DFT results

Within r2SCAN+rVV10, TaRu2In (space group Fm-3m) is found to have an electronic density of states near the Fermi level (within about 0.2 eV) of 0.127 states/eV per atom.

Within r2SCAN, GaSbNP (space group P3m1) (on the lattice of GaAlNP) is found to have an electronic density of states near the Fermi level (within about 0.2 eV) of 0.185 states/eV per atom.

CdSn2ZnTe4 (space group C2/m) was studied in PET-MAD-S 1.6 (machine-learned potential), where its K_0 equals 44 GPa.

Within r2SCAN+D3(BJ), MgZnPt2O6 (space group R3) is found to have a V/N of 10 Å³ per atom.

Within vdW-DF-C09, rock salt CdS (space group Fm-3m) (uniaxial strain ∥ [001]: +4.5%, transverse dimensions constant) (remark: without LO-TO splitting) is found to have a top zone-centre optical mode of 162 cm-1. In the lab, CdS (F-43m) shows a highest zone-centre phonon of 246 cm⁻¹ (film, 4.1 nm, 100 K, in situ resonant Raman).

Within PBEsol, Al4CO4 (space group Cmc21) is found to have a formation energy per atom of -2.3 eV atom⁻¹. Experiment gives it a formation enthalpy of -2303 kJ/mol (powder, 298.15 K, vapour pressure measurements).

Zr2Hf2CoIrSi4 (space group C222) was studied in BLYP, where its calculated electronic band gap equals 0.0 eV.

Within r2SCAN, InAl3P2As2 (space group R3m) is found to have a V/N of 23 Å³ per atom.